{"compound": "MgPd5P", "space_group": "P4/mmm", "method": "LAK", "remark": "doubtful", "density of states within about 0.2 eV of the Fermi energy [states/eV per atom]": 0.271}
{"compound": "In2AlAs2Sb", "space_group": "Imm2", "system": "+2% uniaxial strain along [001]", "method": "PBE+D3", "average volume per atom [A^3/atom]": 29.0}
{"compound": "titanium dibromide", "system": "isolated sheet, -1.2% uniaxial strain along the shortest lattice vector", "method": "GGA-PBEsol", "electron band mass [m0]": 0.85}
{"compound": "rhombohedral Ga6AlP3As4", "space_group": "R3m", "method": "GGA-PBEsol", "electron band mass [m0]": 0.15}
{"compound": "rutile-type ruthenium oxide", "method": "GGA-PBEsol", "remark": "without LO-TO splitting", "top zone-centre optical mode [cm-1]": 716, "observed": "highest zone-centre phonon = 715 cm⁻¹ (rutile, B2g, highest of Raman-active modes only, Raman scattering)"}
{"compound": "KBiPb2O6", "space_group": "I-42m", "method": "r²SCAN+rVV10", "electron band mass [m0]": 2.27}
{"compound": "monoclinic Ge4S5Se2Te", "space_group": "Cm", "method": "GGA-PBEsol", "density of states within about 0.4 eV of the Fermi energy [states/eV per atom]": 0.290}
{"compound": "face-centered cubic cadmium metal", "method": "GGA-PBEsol", "density of states within about 0.2 eV of the Fermi energy [states/eV per atom]": 0.355, "elastic constant C11 [GPa]": 90.54, "elastic constant C12 [GPa]": 49.09, "elastic constant C44 [GPa]": -1.58}
{"compound": "GeSnZr2O6", "space_group": "P4/mmm", "system": "at 4 GPa", "method": "PBE0@PBE", "calculated band-gap energy [eV]": 3.47}
{"compound": "tetragonal Cs2CuCrF6", "space_group": "I4/mmm", "method": "r²SCAN", "maximum local spin moment [Bohr magnetons]": 2.880}
{"compound": "MoReS3Se", "space_group": "P3m1", "method": "GGA-PBE", "remark": "doubtful: it includes the strain energy of another functional's geometry", "heat of formation [eV atom⁻¹]": -0.52}
{"compound": "rhombohedral Sn5C4Ge", "space_group": "R3m", "method": "r²SCAN+rVV10", "density of states within about 0.2 eV of the Fermi energy [states/eV per atom]": 0.300}
{"compound": "monoclinic Cd4SSeTe2", "space_group": "Pm", "system": "+2.4% equibiaxial strain in (001)", "method": "r²SCAN", "calculated band-gap energy [eV]": 0.38}
{"compound": "tetragonal HgMg2SeTe2", "space_group": "I-4m2", "method": "PET-OMat-S (machine-learned potential)", "remark": "without LO-TO splitting", "top zone-centre optical mode [cm-1]": 271}
{"compound": "cubic BaSrZr2O6", "space_group": "Fm-3m", "method": "GGA-PBE", "remark": "doubtful: it includes the strain energy of another functional's geometry", "heat of formation [eV atom⁻¹]": -3.27}
{"compound": "monoclinic Fe3Co2Ni", "space_group": "P2/m", "system": "-1% equibiaxial strain in (100)", "method": "GGA-PBE", "density of states within about 0.4 eV of the Fermi energy [states/eV per atom]": 0.884, "DOS spin polarization near EF [%]": -65.14, "maximum local spin moment [Bohr magnetons]": 2.741, "E_strain [meV/atom]": 2.746, "average in-plane normal stress (+ tensile, − compressive) [GPa]": -3.604}
{"compound": "monoclinic Au3Cd2", "space_group": "C2/m", "system": "uniaxially strained by +0.5% along [010]", "method": "GGA-PBEsol", "distance from Cd to its farthest first-shell neighbor [angstrom]": 3.028, "average Poisson strain [%]": -0.237}
{"compound": "trigonal Ga2TeSe", "space_group": "P-3m1", "system": "uniaxially strained by -1.2% along [0001]", "method": "r²SCAN+D4", "average volume per atom [A^3/atom]": 27.4}
{"compound": "orthorhombic MgHgF4", "space_group": "Cmmm", "system": "-0.8% equibiaxial strain in (100)", "method": "HSE06@PBE", "calculated band-gap energy [eV]": 4.15}
{"compound": "CoNi3Ge2Si2", "space_group": "P4mm", "system": "+1.6% uniaxial strain along [001]", "method": "LDA", "density of states within about 0.2 eV of the Fermi energy [states/eV per atom]": 0.227}
{"compound": "monoclinic TiNbMoSi6", "space_group": "P2", "method": "PET-MAD-S 1.6 (machine-learned potential)", "heat of formation [eV atom⁻¹]": -0.49}
{"compound": "HfZr2NbO8", "space_group": "Pmm2", "system": "+3.6% biaxial strain in the (001) plane", "method": "WC", "remark": "doubtful: the average over energy may be far from the value at the Fermi level itself, and can even change the other way", "density of states within about 0.4 eV of the Fermi energy [states/eV per atom]": 0.249}
{"compound": "monoclinic silver tellurite", "space_group": "C2/m", "method": "GGA-PBEsol", "average volume per atom [A^3/atom]": 18.3, "observed": "Ag2TeO3 (P21/c): volume = 15.13 Å³/atom (diffraction)"}
{"compound": "orthorhombic TiWO5", "space_group": "Pmn2_1", "system": "+0.8% equibiaxial strain in (001)", "method": "GGA-PBE", "unit cell dimension a [angstrom]": 3.832, "lattice constant b [angstrom]": 3.971, "lattice parameter c [angstrom]": 12.57, "crystal density [g/cm^3]": 5.410, "average nearest-neighbor distance [angstrom]": 1.805, "d_min(O–first shell) [angstrom]": 1.682}